Computed values

crystal, space group, functional, volume per atom [Å3/atom], measured
Mn6FeIr, P4/mmm, DFT-r2SCAN, 13.6, -
F₇Rb₃Si, P4/mbm, DFT-r2SCAN, 16.4, volume = 16.77 Å³/atom (diffraction)
CdCs₆F₈, R-3, DFT-r2SCAN, 24.1, -
MgSn2Te3, Fddd, r2SCAN+rVV10, 30.0, -
YInTeO6, P-31c, DFT-r2SCAN, 13.2, -
HgNiOsO6, P312, r2SCAN+U, 12.1, -
Ge₃Mn₂RhSc₃, Amm2, DFT-r2SCAN, 17.1, -
CsVO(PO4), P212121, r2SCAN+U, 17.4, "volume = 17.18 Å³/atom (296 K, diffraction)"